First-principles data

At the GGA-PBEsol level, cubic BiFePbBaO<sub>6</sub> [F-43m, #216] (FM) shows a unit-cell parameter a of 8.207 Å, a mass per unit volume of 8.476 g/cm^3 and an average nearest-neighbor distance of 2.119 Å. Measurements on MnTa2O6 (P42/mnm) find a = 4.773, c = 9.31 Å (trirutile). At the PBE+U level, MnTa2O6 [P42/mnm] shows a unit-cell parameter a of 4.835 Å and a c-axis lattice parameter of 9.383 Å. According to r²SCAN, GaAl2B2As5 [Imm2] (-1% uniaxial strain along [100]) has a unit-cell parameter a of 3.687 Å, a lattice parameter b of 3.734 Å, a c-axis lattice parameter of 27.32 Å, a mass per unit volume of 4.590 g/cm^3, an average nearest-neighbor distance of 2.281 Å and a shortest As–X distance (X in the first shell) of 2.168 Å. At the GGA-PBE level, monoclinic Ta<sub>2</sub>HfCaO<sub>8</sub> [P2, #3] (ε_[001] = -2.4%, uniaxial) shows a unit-cell parameter a of 5.021 Å, a lattice parameter b of 5.876 Å, a c-axis lattice parameter of 5.139 Å, a mass per unit volume of 7.764 g/cm^3, an average nearest-neighbor distance of 1.978 Å and a shortest Ta–X distance (X in the first shell) of 1.894 Å. At the PBE+U level, trigonal FeAgCaF<sub>6</sub> [P-31c, #163] shows a unit-cell parameter a of 5.684 Å and a c-axis lattice parameter of 9.606 Å. When TaYO4 (M' monoclinic, P2/c) is measured, a = 5.295, b = 5.46, c = 5.108 Å (300 K, P2/a setting, powder XRD, on the paper's own axes) and the density is 7.55 g/cm³ (lightly doped phosphor). At the GGA-PBEsol level, M'-type TaYO<sub>4</sub> ((100) plane strained biaxially by -0.5%) shows a unit-cell parameter a of 5.121 Å, a lattice parameter b of 5.395 Å, a c-axis lattice parameter of 5.260 Å, a mass per unit volume of 7.681 g/cm^3, an average nearest-neighbor distance of 1.977 Å and a shortest Ta–X distance (X in the first shell) of 1.875 Å. According to rev-vdW-DF2, AlBN2 [P-6m2] has a unit-cell parameter a of 2.874 Å, a c-axis lattice parameter of 7.422 Å, a mass per unit volume of 2.059 g/cm^3 and an average nearest-neighbor distance of 1.659 Å. According to GGA-PBE, monoclinic Al<sub>2</sub>B<sub>3</sub>N<sub>5</sub> [Cm, #8] ((001) plane strained biaxially by -1.5%) has a unit-cell parameter a of 5.693 Å, a lattice parameter b of 2.631 Å, a c-axis lattice parameter of 11.65 Å, a mass per unit volume of 2.977 g/cm^3, an average nearest-neighbor distance of 1.556 Å and a shortest N–X distance (X in the first shell) of 1.477 Å. At the GGA-PBEsol level, InGa2As3 [I-4m2] (+0.8% biaxial strain in the (001) plane) shows a unit-cell parameter a of 4.131 Å, a c-axis lattice parameter of 17.34 Å, a mass per unit volume of 5.374 g/cm^3, an average nearest-neighbor distance of 2.499 Å, a shortest As–X distance (X in the first shell) of 2.475 Å and a longest As bond length in the first coordination shell of 2.611 Å. At the GGA-PBE level, orthorhombic LaOH [Fddd, #70] (external pressure of 12 GPa) shows a unit-cell parameter a of 7.392 Å, a lattice parameter b of 8.987 Å, a c-axis lattice parameter of 11.29 Å, a mass per unit volume of 5.525 g/cm^3, an average nearest-neighbor distance of 2.294 Å and a shortest H–X distance (X in the first shell) of 2.277 Å. At the GGA-PBEsol level, monoclinic Nb<sub>2</sub>TiHfN<sub>4</sub> [P2/m, #10] ((001) plane strained biaxially by -0.75%) shows a unit-cell parameter a of 5.287 Å, a lattice parameter b of 3.063 Å, a c-axis lattice parameter of 5.410 Å, a mass per unit volume of 9.389 g/cm^3, an average nearest-neighbor distance of 2.154 Å and a shortest Hf–X distance (X in the first shell) of 2.172 Å. According to GGA-PBE, monoclinic Co<sub>2</sub>FeMn [P2/m, #10] (ε_[100] = +2%, uniaxial) has a unit-cell parameter a of 2.525 Å, a lattice parameter b of 3.995 Å, a c-axis lattice parameter of 4.692 Å, a mass per unit volume of 8.135 g/cm^3, an average nearest-neighbor distance of 2.446 Å and a shortest Fe–X distance (X in the first shell) of 2.440 Å. According to GGA-PBE, Ti3Mn3Sn2 [P-6m2] has a unit-cell parameter a of 5.763 Å, a c-axis lattice parameter of 4.459 Å, a mass per unit volume of 7.068 g/cm^3 and an average nearest-neighbor distance of 2.701 Å. At the GGA-PBEsol level, orthorhombic W<sub>5</sub>GeSi<sub>9</sub> [Imm2, #44] (ε_[010] = -1.2%, uniaxial) shows a unit-cell parameter a of 3.226 Å, a lattice parameter b of 15.90 Å, a c-axis lattice parameter of 7.875 Å, a mass per unit volume of 10.23 g/cm^3, an average nearest-neighbor distance of 2.594 Å and a shortest W–X distance (X in the first shell) of 2.583 Å. At the GGA-PBE level, rhombohedral ZnMn<sub>2</sub>CdTe<sub>4</sub> [R3m, #160] shows a unit-cell parameter a of 4.518 Å, a c-axis lattice parameter of 44.07 Å, a mass per unit volume of 5.104 g/cm^3, an average nearest-neighbor distance of 2.733 Å, a shortest Zn–X distance (X in the first shell) of 2.685 Å and a longest Zn bond length in the first coordination shell of 2.739 Å. According to GGA-PBEsol, monoclinic Ni<sub>2</sub>PdPtGe<sub>4</sub> [Pm, #6] (ε_[010] = -1.2%, uniaxial) has a unit-cell parameter a of 5.549 Å, a lattice parameter b of 3.523 Å, a c-axis lattice parameter of 5.986 Å, a mass per unit volume of 10.06 g/cm^3, an average nearest-neighbor distance of 2.410 Å and a shortest Pt–X distance (X in the first shell) of 2.408 Å. According to GGA-PBE, cubic ScLiAg<sub>2</sub>I<sub>6</sub> [Fm-3m, #225] (external pressure of 6 GPa) has a unit-cell parameter a of 10.67 Å, a mass per unit volume of 5.622 g/cm^3, an average nearest-neighbor distance of 2.856 Å and a ⟨d⟩ from the I site to its 2 NNs of 2.668 Å. Experiment gives unstrained TiHfO4 (Pbcn) a density of 7.21 g/cm³. At the GGA-PBE level, orthorhombic TiHfO<sub>4</sub> [Pnc2, #30] ((001) plane strained biaxially by -1.2%) shows a unit-cell parameter a of 5.016 Å, a lattice parameter b of 4.731 Å, a c-axis lattice parameter of 5.810 Å, a mass per unit volume of 6.994 g/cm^3, an average nearest-neighbor distance of 1.917 Å and a shortest O–X distance (X in the first shell) of 1.855 Å. At the GGA-PBE level, Cd2HgZnSe4 [Cm] shows a unit-cell parameter a of 14.29 Å, a lattice parameter b of 4.300 Å, a c-axis lattice parameter of 7.474 Å, a mass per unit volume of 5.920 g/cm^3, an average nearest-neighbor distance of 2.585 Å and a conventional unit-cell parameter β of 99.80 deg. In experiments on Al2O3 (corundum, R-3c), the density is 4 g/cm³ (298 K). According to r²SCAN, Al2O3 [R3m] has a unit-cell parameter a of 3.003 Å, a c-axis lattice parameter of 17.34 Å, a mass per unit volume of 3.751 g/cm^3, an average nearest-neighbor distance of 1.864 Å, a shortest Al–X distance (X in the first shell) of 1.734 Å and a longest Al bond length in the first coordination shell of 1.985 Å. According to GGA-PBE, Pd6GeSi2 [P-6] (+1.5% biaxial strain in the (0001) plane) has a unit-cell parameter a of 6.723 Å, a c-axis lattice parameter of 3.411 Å, a mass per unit volume of 9.542 g/cm^3, an average nearest-neighbor distance of 2.502 Å, a shortest Pd–X distance (X in the first shell) of 2.450 Å and a longest Pd bond length in the first coordination shell of 2.950 Å. Measurements on CoPr3Ge2 (Pnma) find a = 11.896, b = 4.283, c = 11.317 Å (polycrystal, 2 K, neutron powder diffraction, on the paper's own axes). At the GGA-PBE level, CoPr₃Ge₂ [Pnma] shows a unit-cell parameter a of 12.04 Å, a lattice parameter b of 4.265 Å and a c-axis lattice parameter of 11.66 Å. At the GGA-PBEsol level, Mn9InGa2 [P-62m] (-1% biaxial strain in the (0001) plane) (remark: doubtful) shows a unit-cell parameter a of 4.460 Å, a c-axis lattice parameter of 8.138 Å, a mass per unit volume of 8.867 g/cm^3, an average nearest-neighbor distance of 2.441 Å, a shortest In–X distance (X in the first shell) of 2.575 Å and a longest In bond length in the first coordination shell of 2.656 Å. At the GGA-PBEsol level, W3MoSi8 [P2/m] shows a unit-cell parameter a of 4.516 Å, a lattice parameter b of 4.525 Å, a c-axis lattice parameter of 7.833 Å, a mass per unit volume of 9.048 g/cm^3, an average nearest-neighbor distance of 2.590 Å and a conventional unit-cell parameter β of 90.14 deg.